First-principles data

Crystal	Space group	Method	Result	experiment
Ni6GaTe2	I4mm	isotropic Eliashberg theory in PBEsol	isotropic Eliashberg Tc 0.0 K	-
NaCu3S	P4/nmm	r2SCAN+rVV10	formation energy from the elements -0.40 eV atom⁻¹	-
MnKSb	P4/nmm	r2SCAN+rVV10	maximum magnetic moment on an individual atom 4.25 Bohr magnetons; saturation magnetization 0.00 T; energy of the lowest non-ferromagnetic order relative to the ferromagnetic state -285 meV per magnetic atom	ordered moment 4.1 μB (powder, for Mn, 11 K, neutron diffraction)
Ta2ReOs	Fm-3m	r2SCAN	intrinsic resistivity at 300 K 42.4 uOhm cm	-
AlBaSiH	P3m1	r2SCAN	volumetric mass density 3.78 g/cm3; E_compound − E_competing phases -75 meV atom⁻¹; cohesive energy 3.70 eV atom⁻¹	-
perite (BiPbO2Cl)	-	HSE06	mean atomic volume 19.9 Å^3/atom	volume 19.49 Å³/atom (diffraction)
GaPO4	I-4	r2SCAN	volumetric mass density 3.07 g/cm3; E_compound − E_competing phases 7 meV atom⁻¹; cohesive energy 5.24 eV atom⁻¹	GaPO4 (trigonal (quartz form), P3121): density 3.54 g/cm³ (X-ray density)
TiNb2	P-3m1	isotropic Eliashberg theory in PBEsol	isotropic Eliashberg Tc 15.0 K	TiNb2 (Im-3m): superconducting temperature 9.3 K